First-principles data

GeSiCSn (Pmn21) by SevenNet-l3i5 (machine-learned potential) → volume 17 Å3/atom
TiScN$_{2}$ (Pmmn), under uniaxial strain of -2% in the [010] direction by DFT-PBE → largest Sc–ligand distance in the first coordination shell 2.259 Å, average transverse strain 0.394 %
alpha-quartz SiO2 (P3221) by WC (remark: doubtful: it includes the strain energy of another functional's geometry) → formation energy -2.8 eV per atom [measured: formation enthalpy -910.7 kJ/mol, or -3.146 eV/atom (alpha quartz, single crystal, 298.15 K)]
ZnMgOsTa (P4mm), under 8 GPa by PET-OMAD-S (machine-learned potential) → volume 15 Å3/atom
CaF2-type NiSi$_{2}$ by PET-OMat-S (machine-learned potential) → volume 13 Å3/atom [measured: volume 13.17 Å³/atom (diffraction)]
TiHfSi$_{2}$ (P2$_{1}$/m), (001)-plane biaxial strain: +2.4% by WC → calculated E$_{gap}$ 0.0 eV
CrNaO$_{2}$ (C2/m) by DFT-PBEsol → formation energy -2.0 eV per atom [measured: CrNaO2 (R-3m): formation enthalpy -876.5 kJ/mol (298 K, Kubaschewski's thermochemical tables)]
ReMoS$_{4}$ (P-6m2) by DFT (r2SCAN) → electronic density of states near the Fermi level (within about 0.2 eV) 0.586 states/eV per atom
Ta2O5 (Pbam), -2% biaxial strain in the (001) plane by PBE0 → calculated minimum vertical band gap 5.224 eV [measured: unstrained Ta2O5 (Amm2): band gap 4.0 eV (powder, diffuse reflectance)]
hcp Cd, (0001)-plane biaxial strain: -4.5% by AM05 (remark: doubtful) → electronic density of states near the Fermi level (within about 0.2 eV) 0.211 states/eV per atom, average v$_{F}$ 14.98 10⁵ m/s, E$_{strained}$ − E$_{unstrained}$ 65.68 meV atom⁻¹
Mg$_{2}$AsI (R3m) by DFT-PBEsol → stiffness matrix element C33 27.62 GPa, stiffness matrix element C44 5.55 GPa, ν$_{H}$ 0.331, longitudinal sound speed in the polycrystalline material 3.313 km s⁻¹, transverse wave speed c$_{T}$ in a polycrystalline solid 1.667 km s⁻¹, θ$_{D}$ from elastic constants 176.8 K
thortveitite-type In2Ge2O7 (C2/m), +3.6% shear strain between [100] and [010] by DFT-PBEsol → average electron effective mass 0.23 m₀
TiHfBN (R3m), under biaxial strain of +1% in the (0001) plane, other dimensions fixed by PET-MAD-S 1.6 (machine-learned potential) → E$_{strained}$ − E$_{unstrained}$ 3.785 meV atom⁻¹, average in-plane stress (tensile positive) 5.016 GPa
Zn$_{2}$Ni$_{7}$CoLa$_{2}$ (P-6m2) by DFT-PBEsol → net spin moment 0.1 μ_B/atom
MoPI (P-6m2), at 4 GPa by rev-vdW-DF2 → volume 19 Å3/atom
B2NAs (P-4m2), -1% biaxial strain in the (110) plane by rSCAN → volume 9 Å3/atom